| compound | space group | case | observed | theory | remark | result |
|---|---|---|---|---|---|---|
| rhombohedral graphite (C) | R-3m | neutral C vacancy, under -0.75% of biaxial strain in the (0001) plane, 32-atom cell | - | DFT (LDA) | - | computed gap between filled and empty levels 0.000 eV |
| Nb2AsP | P1, #1 | Nb-site Hf (site 2 of 4), 1 of 12 replaced | - | DFT-PBEsol | - | computed gap between filled and empty levels 0.000 eV |
| WMoS2Te2 | P-6m2 | Cl substituting for S, 1 in 8 | - | DFT-HSE06 | - | computed gap between filled and empty levels 0.140 eV; net spin moment of the cell 1 μB; largest spin moment on one atom 0.572 μB |
| InTe | I4/mcm, #140 | Te-site P, (001)-oriented, in-plane biaxial strain of +1%, 1 of 16 sites doped | - | DFT-r2SCAN | - | computed gap between filled and empty levels 0.000 eV |
| WMoS4 | P-6m2, #187 | neutral vacancy on the W sublattice, supercell of 24 atoms | - | optB86b-vdW | - | computed gap between filled and empty levels 0.000 eV |
| In2Ga5As7 | P1, #1 | neutral vacancy on the In sublattice (site 2 of 2), supercell of 28 atoms | - | PBE+D3(BJ) | - | computed gap between filled and empty levels 0.000 eV |
| Mo2S3Se | Pmn21, #31 | Mo-site Fe (next to 6 S), 25% Fe doping | - | DFT-PBEsol | doubtful: the moment doesn't fit the electron count, so bands are partly filled on this k-mesh | computed gap between filled and empty levels 0.000 eV |
| LiSr2CoN2 | P42/mnm | neutral N vacancy, 24-atom cell | - | DFT (LDA) | - | computed gap between filled and empty levels 0.000 eV |
| Mg2CdZnO4 | C2/m, #12 | O-site N (next to 1 Cd, 3 Mg and 2 Zn), 25% N doping | - | DFT-r2SCAN | - | computed gap between filled and empty levels 0.000 eV |
| PbSn4Se5 | I4/mmm | Cu substituting for Sn (site 2 of 2), 12.5% Cu | - | DFT (LDA) | - | computed gap between filled and empty levels 0.000 eV |
| Ge3Si | P-1, #2 | Si-site Mn, 1 of 8 replaced | - | DFT (LDA) | - | computed gap between filled and empty levels 0.000 eV |
| MgSnP2 | P3m1, #156 | P-site O (next to 1 Mg and 3 Sn), 1 of 18 replaced | - | DFT-PBE | - | computed gap between filled and empty levels 0.000 eV; computed widest gap near the Fermi level 0.201 eV |
| In2GaAlSb4 | P-4m2, #115 | Sb-site Sn (next to 2 Al and 2 In), 12.5% Sn doping | - | DFT-PBEsol | - | computed gap between filled and empty levels 0.000 eV |
| GeBi2Te4 | - | Te-site Br (next to 6 Bi) in a sheet, doped with 25% bromine, biaxially strained in-plane by +3% | - | r2SCAN+rVV10 | - | computed gap between filled and empty levels 0.000 eV |
| Cd2HgS2Se | Cm, #8 | - | - | DFT (LDA) | - | computed gap between filled and empty levels 0.179 eV; computed widest gap near the Fermi level 0.205 eV |
| KZnBi | P4/nmm, #129 | - | - | PBEsol+D3 | - | computed gap between filled and empty levels 0.000 eV |
| CdHgS2 | Cm, #8 | Cd-site Mn, 25% Mn doping, +0.8% biaxial strain in the (10-10) plane | - | revTPSS | - | computed gap between filled and empty levels 0.104 eV |
| W4S3Se5 | P3m1, #156 | S-site N (site 2 of 3), 1 of 9 replaced | - | DFT-PBE | - | computed gap between filled and empty levels 0.000 eV |
| alpha-WO3 | P4/nmm, #129 | neutral interstitial Cu atom, supercell of 32 atoms | - | BLYP | - | computed gap between filled and empty levels 0.000 eV |
| Hg2SeS | P-4m2, #115 | neutral Hg-on-Se antisite defect, supercell of 32 atoms | - | DFT-PBE | - | computed gap between filled and empty levels 0.053 eV; computed widest gap near the Fermi level 0.284 eV |
| Ga2In3As5 | Cm, #8 | In-site Zn (site 3 of 3), 1 of 9 replaced | - | DFT-r2SCAN | - | computed gap between filled and empty levels 0.000 eV |
| cubic perovskite BaSnO3 | - | Ba-site Au, 25% Au doping | - | DFT-PBEsol | - | computed gap between filled and empty levels 0.092 eV |
| orthorhombic CrVO4 | Cmcm, #63 | - | ordered moment = 2.1 μB (powder, for Cr, 4.2 K, low-resolution neutron diffraction) | PBE0 | - | computed gap between filled and empty levels 3.876 eV; largest spin moment on one atom 2.880 μB |
| CdHgSSe | P3m1 | Te substituting for Se, 1 in 9 | - | SCAN | - | computed gap between filled and empty levels 0.054 eV |